First-principles data

CsSb2F7 (space group C2/c); r2SCAN; bulk modulus divided by modulus of rigidity 1.86; compressional wave velocity 2.58 km s⁻¹; transverse acoustic velocity 1.44 km s⁻¹; Debye-averaged speed of sound 1.61 km s⁻¹; Debye temperature 181 K; theoretical minimum κ_L 0.44 W/mK
InSe2Y3 (space group Immm, orthorhombic); r2SCAN+rVV10 (remark: metallic, and in good metals electrons carry most of the heat); bulk modulus divided by modulus of rigidity 1.68; compressional wave velocity 4.67 km s⁻¹; transverse acoustic velocity 2.69 km s⁻¹; Debye-averaged speed of sound 2.99 km s⁻¹; Debye temperature 302 K; theoretical minimum κ_L 0.64 W/mK
RhPd2Pt (space group P63/mmc); r2SCAN (remark: metallic, and in good metals electrons carry most of the heat); bulk modulus divided by modulus of rigidity 2.86; compressional wave velocity 4.65 km s⁻¹; transverse acoustic velocity 2.27 km s⁻¹; Debye-averaged speed of sound 2.55 km s⁻¹; Debye temperature 310 K; theoretical minimum κ_L 0.85 W/mK
C3Cr2Tb2 (space group C2/m, monoclinic); r2SCAN (remark: metallic, and in good metals electrons carry most of the heat); bulk modulus divided by modulus of rigidity 2.07; compressional wave velocity 5.63 km s⁻¹; transverse acoustic velocity 3.05 km s⁻¹; Debye-averaged speed of sound 3.40 km s⁻¹; Debye temperature 425 K; theoretical minimum κ_L 1.1 W/mK
Ir3O8Ru (space group Immm, orthorhombic); r2SCAN (remark: metallic, and in good metals electrons carry most of the heat); bulk modulus divided by modulus of rigidity 2.69; compressional wave velocity 6.41 km s⁻¹; transverse acoustic velocity 3.19 km s⁻¹; Debye-averaged speed of sound 3.58 km s⁻¹; Debye temperature 486 K; theoretical minimum κ_L 1.5 W/mK
As2BaCaMg (space group Cmc21, orthorhombic); r2SCAN+rVV10; bulk modulus divided by modulus of rigidity 1.49; compressional wave velocity 4.54 km s⁻¹; transverse acoustic velocity 2.70 km s⁻¹; Debye-averaged speed of sound 2.99 km s⁻¹; Debye temperature 293 K; theoretical minimum κ_L 0.60 W/mK
strontium selenite (SrSeO3) (space group P21/m, monoclinic); r2SCAN; bulk modulus divided by modulus of rigidity 1.96; compressional wave velocity 4.57 km s⁻¹; transverse acoustic velocity 2.52 km s⁻¹; Debye-averaged speed of sound 2.81 km s⁻¹; Debye temperature 337 K; theoretical minimum κ_L 0.87 W/mK
BaFeO6Rh (space group P312, trigonal); r2SCAN+U; bulk modulus divided by modulus of rigidity 2.48; compressional wave velocity 5.39 km s⁻¹; transverse acoustic velocity 2.76 km s⁻¹; Debye-averaged speed of sound 3.09 km s⁻¹; Debye temperature 380 K; theoretical minimum κ_L 1.0 W/mK
Ca3MgSe4 (space group P4/mmm, tetragonal); r2SCAN+rVV10; bulk modulus divided by modulus of rigidity 1.46; compressional wave velocity 5.25 km s⁻¹; transverse acoustic velocity 3.14 km s⁻¹; Debye-averaged speed of sound 3.47 km s⁻¹; Debye temperature 356 K; theoretical minimum κ_L 0.76 W/mK
copper(I) chloride (CuCl) (space group Pa-3, cubic); r2SCAN; bulk modulus divided by modulus of rigidity 3.29; compressional wave velocity 4.41 km s⁻¹; transverse acoustic velocity 2.05 km s⁻¹; Debye-averaged speed of sound 2.31 km s⁻¹; Debye temperature 266 K; theoretical minimum κ_L 0.71 W/mK [experiment: CuCl (F-43m): Debye temperature = 179 K; CuCl (zincblende, F-43m): longitudinal speed of sound = 3.512 km/s (Hill average from single-crystal stiffnesses, ultrasonic pulse), transverse speed of sound = 1.456 km/s (Hill average from single-crystal stiffnesses, ultrasonic pulse)]
AuCoSb2 (space group P-3m1, trigonal); r2SCAN (remark: metallic, and in good metals electrons carry most of the heat); bulk modulus divided by modulus of rigidity 3.29; compressional wave velocity 3.62 km s⁻¹; transverse acoustic velocity 1.68 km s⁻¹; Debye-averaged speed of sound 1.89 km s⁻¹; Debye temperature 208 K; theoretical minimum κ_L 0.53 W/mK
BCuNi2 (space group C2/m, monoclinic); r2SCAN (remark: metallic, and in good metals electrons carry most of the heat); bulk modulus divided by modulus of rigidity 2.89; compressional wave velocity 6.04 km s⁻¹; transverse acoustic velocity 2.94 km s⁻¹; Debye-averaged speed of sound 3.30 km s⁻¹; Debye temperature 464 K; theoretical minimum κ_L 1.5 W/mK